DFT results

- alpha-gallium(III) arsenate [#152], -3% biaxial strain in the (11-20) plane: MACE-MPA-0 (machine-learned potential) atomic volume 14.5 Å³/atom [measured: unstrained GaAsO4 (P3121): volume = 13.61 Å³/atom (173 K, diffraction)]